Calculated properties

DFT (r2SCAN) predicts that the (11-20) surface plane of rhombohedral MgSiN2 in R-3m, No. 166 (8.5 Å thick) has an electron affinity χ of 1.88 eV.
PET-OMat-S+D3(BJ) (machine-learned potential) predicts that a sheet of WMoSe2Te2 in Pm (1 layer) has a cleaving energy of 0.54 J/m2.
DFT (r2SCAN) predicts that a neutral missing Ti atom in tetragonal TiSnS4 in I-4, No. 82 (30-atom supercell, referenced to the pure elements) has an E_f of 5.03 eV.
DFT (PBEsol) gives a Fe dopant on a Co site in rhombohedral Hf2CoAuSn2 in R3m, No. 160 (1 out of 4) a cell parameter a of 4.391 Å, a c lattice constant of 21.54 Å, an average distance from the impurity site to the 8 nearest atoms of 2.609 Å and a ΔV_atom/V_atom of 0.361 %.
DFT (PBEsol) gives a Hf dopant on a Zr site in tetragonal ZrCuSi2 in P4/nmm, No. 129 (25% Hf doping) a D(E) averaged from about 0.4 eV below to about 0.4 eV above EF of 0.374 states/eV per atom.
DFT (PBEsol) gives tetragonal Nd2CuO4 in I4/mmm, No. 139 a mean atomic volume of 12.7 Å^3/atom. Experiment gives it a volume of 13.45 Å³/atom (20 K, diffraction).
PBE0 predicts that a neutral missing S atom (site 1 of 3) in trigonal TiSnS3Se in P3m1, No. 156 (biaxial ε∥ = +1.6% on (0001), 24 atoms/cell) (remark: doubtful: the cells may differ in a second way, such as a distortion that only some of them made, so their differences needn't come from the stated change) has a calculated widest band gap in the vicinity of the Fermi level of 1.614 eV and a calculated HOMO-LUMO energy gap ΔEHL of 1.614 eV.
DFT (LDA) predicts that MnP-type PtGe in Pnma has a cell parameter a of 5.699 Å, a b lattice parameter of 3.670 Å, a c lattice constant of 6.049 Å, a density of 14.05 g cm⁻³, an average nearest-neighbor distance ⟨dNN⟩ of 2.467 Å and a shortest interatomic distance d_min of 2.467 Å. In experiments on it, a = 5.719, b = 3.697, c = 6.084 Å (diffraction, on the paper's own axes).
DFT (PBEsol) gives a Mo dopant on a Cr site in cubic Ti3CrN4 in Pm-3m, No. 221 (1 out of 4) a cell parameter a of 4.190 Å, an average distance from the impurity site to the 6 nearest atoms of 2.160 Å and a ΔV_atom/V_atom of 1.034 %.
DFT (PBEsol) predicts that neutral antisite Sb on the Te sublattice (site 4 of 6) in a sheet of BiSb3Te6 (20-atom simulation cell) has a vertical distance between the top and bottom atoms of 7.368 Å, an average displacement of first-nearest-neighbor atoms away from the defect site of -0.060 Å and a maximum host-atom displacement Δr_max of 0.115 Å.
hybrid DFT (HSE06) gives rhombohedral ordered PbS0.5Se0.5 in R-3m, No. 166 a calculated smallest valence-to-conduction band gap at the same k-point of 0.729 eV. Measurements on PbS0.5Se0.5 (alloy, Fm-3m) find a band gap of 0.33 eV (300 K).
DFT (PBEsol) predicts that a Ta dopant on a Zr site in rhombohedral Zr2Rh4AlPb in R-3m, No. 166 (1 out of 8) has a cell parameter a of 4.467 Å, a c lattice constant of 22.82 Å, an average distance from the impurity site to the 7 nearest atoms of 2.635 Å and a ΔV_atom/V_atom of -0.350 %.
HSE03 predicts that a neutral In vacancy in ScCu2InO4 in P-3m1 (under -1% of biaxial strain in the (0001) plane, 32-atom cell) has a calculated widest band gap in the vicinity of the Fermi level of 1.733 eV, a calculated HOMO-LUMO energy gap ΔEHL of 0.000 eV, a total spin magnetic moment of the cell of 3 μB and a largest local spin magnetic moment μ_spin of 0.300 μB.
PET-OMAD-S+D3(BJ) (machine-learned potential) gives orthorhombic SiSe2 in Ibam, No. 72 a formation energy per atom of -0.35 eV/atom. When SiSe2 (Ibam) is measured, the formation enthalpy is -180 kJ/mol (298 K, thermochemical tables).
DFT (PBE) gives B3 MgTe a static dielectric constant ε0 of 8.0. In experiments on MgTe (β, wurtzite, P63mc), the static permittivity is 6.1.
PBE+D3(BJ) predicts that a 2D form of tetragonal CuCl in P4_2/ncm, No. 138 (3 monolayers) has an average nearest-neighbor distance ⟨dNN⟩ of 2.165 Å, a vertical distance between the top and bottom atoms of 14.90 Å and a mean spacing of neighbouring layers of 5.755 Å.
rev-vdW-DF2 gives monoclinic ScSb3Se2Te4 in Pm, No. 6 a mean atomic volume of 31.3 Å^3/atom.
revTPSS gives the (010) surface plane of orthorhombic In2AlN3 in Imm2, No. 44 (5.1 Å thick) (remark: doubtful: it includes the strain energy of another functional's geometry) a surface energy γ of 1.68 J/m2.
DFT (r2SCAN) predicts that orthorhombic WTa in Ama2, No. 40 has a calculated band gap of 0.00 eV.
MACE-MPA-0 (machine-learned potential) predicts that a Ga dopant on a Si site (site 6 of 8) in monoclinic Hf2ZrTiSi8 in Pm, No. 6 (1 out of 16) has a substitution energy E_sub of 0.28 eV.
DFT (PBE) predicts that a Fe dopant on a Ni site in tetragonal LuNi2B2C in I4/mmm, No. 139 (25% Fe doping) has a cell parameter a of 3.480 Å, a c lattice constant of 10.50 Å, an average distance from the impurity site to the 4 nearest atoms of 2.005 Å and a ΔV_atom/V_atom of -0.170 %.
PET-MAD-S 1.6 (machine-learned potential) gives orthorhombic ordered W0.75Mo0.25Si2 in Immm, No. 71 a mean atomic volume of 13.3 Å^3/atom.
MS2 predicts that the (010) surface of Pb2Si in Imm2 (13.9 Å film) (remark: doubtful: the cells may differ in a second way, such as a distortion that only some of them made, so their differences needn't come from the stated change) has a work function of 3.79 eV.
DFT (PBE) predicts that Sc3Al2N5 in Immm has a cell parameter a of 3.055 Å, a b lattice parameter of 4.427 Å, a c lattice constant of 15.27 Å, a density of 4.162 g cm⁻³, an average nearest-neighbor distance ⟨dNN⟩ of 2.121 Å and a shortest interatomic distance d_min of 2.046 Å.